DFT results

Task: estimate the HSE03 result for an In-on-Bi substitution (site 1 of 3) in tsumoite (bismuth monotelluride) (1 out of 18).
Answer: computed HOMO-LUMO energy gap ΔEHL 0.021 eV

Q: What does DFT-PBE give for the orthorhombic ordered Nb0.5Ta0.5Si (010) surface (space group Amm2, No. 38) (6.5 Å slab)?
A: The surface energy σ is 2.1 J/m^2.

Q: What does DFT-PBE give for the rock salt indium monophosphide (110) surface (7.8 Å slab)?
A: The average nearest-neighbor distance ⟨dNN⟩ is 2.642 Å, the slab thickness between the outermost nuclei is 5.993 Å and the closest atom–atom distance is 2.637 Å.

Q: What does DFT-PBE give for the orthorhombic As2CoFe (100) surface (space group Pmn21, No. 31) (5.1 Å slab) (remark: doubtful)?
A: The near-Fermi-level density of states (DOS, window half-width ≈ 0.2 eV) is 1.197 states/eV per atom.

Q: What does PBE0 give for a F-on-O substitution in tetragonal O4SbSc (space group I-4, No. 82) (6.25% F doping)?
A: The computed HOMO-LUMO energy gap ΔEHL is 2.801 eV, the net magnetic moment of the simulation cell (spin only) is 1 Bohr magnetons and the highest spin magnetic moment among all atomic sites is 0.216 Bohr magnetons.

Task: estimate the PBE+D3(BJ) result for a two-dimensional (2D) nanosheet of trigonal SSeTi (space group P3m1, No. 156) (1 ML).
Answer: average nearest-neighbor distance ⟨dNN⟩ 2.456 Å, thickness d from the bottommost to the topmost atom 2.998 Å and lattice parameter a 3.425 Å

Task: estimate the HSEsol result for a neutral O vacancy (4-fold site) in YNbO4 (space group P2/c) (24-atom cell).
Answer: computed largest gap near EF 2.769 eV and computed HOMO-LUMO energy gap ΔEHL 1.816 eV
In experiments on undoped YNbO4 (monoclinic fergusonite, C2/c), the band gap is 4.55 eV (powder, UV-vis diffuse reflectance).

Q: What does DFT-PBE give for the NiAs-type CuSn (10-10) surface (3.6 Å slab)?
A: The surface energy σ is 0.6 J/m^2.

Q: What does DFT-PBE give for orthorhombic Mo2Nb2W (space group Fmm2, No. 42)?
A: The near-Fermi-level density of states (DOS, window half-width ≈ 0.2 eV) is 0.568 states/eV per atom.

Q: What does DFT-PBEsol give for the (110) facet of tetragonal magnesium germanium diphosphide (MgGeP2) (space group I-42d, No. 122) (6.1 Å slab)?
A: The computed energy band gap is 0.5 eV.
When bulk MgGeP2 (sphalerite, F-43m) is measured, the band gap is 2.0 eV.

Task: estimate the PBE+D3(BJ) result for the orthorhombic CK (100) surface (space group Immm, No. 71) (9.3 Å slab) (remark: doubtful: it includes the strain energy of another functional's geometry).
Answer: surface energy σ 0.4 J/m^2

Task: estimate the DFT-PBEsol result for the CuPt-ordered InAs0.5Sb0.5 (11-20) surface (8.9 Å slab).
Answer: surface energy σ 0.4 J/m^2

Task: estimate the r²SCAN+rVV10 result for rhombohedral ordered InSe0.5S0.5 (space group R3m, No. 160).
Answer: computed minimum vertical band gap 0.883 eV

Q: What does DFT-PBE give for neutral antisite Al on the P sublattice in rhombohedral ordered Ga0.25Al0.75P0.25As0.75 (space group R3m, No. 160) (32-atom supercell, elemental reference states) (remark: doubtful)?
A: The formation energy is 2.8 eV.

Task: estimate the DFT-PBEsol result for the (110) surface of TiMoN (space group Imma) (5.9 Å film).
Answer: average nearest-neighbor distance ⟨dNN⟩ 1.962 Å, slab thickness between the outermost nuclei 4.504 Å and closest atom–atom distance 1.856 Å

Q: What does DFT-PBEsol give for a neutral Na vacancy in soda niter (NaNO3) (40-atom supercell, elemental reference states)?
A: The formation energy is 4.8 eV.

Q: What does DFT-PBE give for monoclinic yttrium orthotantalate (YTaO4) (space group P21/c, No. 14)?
A: The atomic volume is 13 Å^3/atom.
In experiments on YTaO4 (P2/c), the volume is 12.22 Å³/atom (diffraction).

Task: estimate the DFT-PBEsol result for a neutral Sn vacancy in SnSi2 (space group I4/mmm) (27-atom cell, Sn-rich).
Answer: formation energy 1.0 eV

Task: estimate the DFT-PBEsol result for neutral C in an interstitial position in cubic elemental lithium (Li) (space group Im-3m, No. 229) (54-atom supercell, elemental reference states).
Answer: formation energy 1.7 eV

Task: estimate the RPBE result for the L21 AlFe2V (110) surface (8.0 Å slab) (remark: doubtful).
Answer: E_vac − EF 4.4 eV

Q: What does PBE+D3(BJ) give for a two-dimensional (2D) nanosheet of monoclinic ordered W0.5Mo0.5S2 (space group Cm, No. 8) (1 ML) (remark: doubtful)?
A: The average electron effective mass is 0.44 mₑ.

Task: estimate the PBE0@PBE result for trigonal ordered Mg2Ge0.5Si0.5O4 (space group P3m1, No. 156).
Answer: computed largest gap near EF 6.368 eV and computed HOMO-LUMO energy gap ΔEHL 6.368 eV

Task: estimate the DFT-PBE result for Zn substituting for Al in Ga2AlPSb2 (space group P3m1) (1 in 4).
Answer: near-Fermi-level density of states (DOS, window half-width ≈ 0.4 eV) 0.133 states/eV per atom

Q: What does HSE06@PBE give for the trigonal ordered Cd0.5Hg0.5S (11-20) surface (space group P3m1, No. 156) (4.2 Å slab)?
A: The computed minimum vertical band gap is 2.781 eV.